Calculated properties

| Formula | Symmetry | Functional | Result | expt. |
|---|---|---|---|---|
| orthorhombic Nb6K4O17 | Pna21 | r2SCAN+D4 | highest Γ-point phonon frequency including LO-TO splitting 942 cm⁻¹ | - |
| orthorhombic BaBr2 | Pnma | DFT (PBE) | formation enthalpy -2.25 eV per atom | formation enthalpy = -757.2 kJ/mol (quoted from a thermochemical compilation) |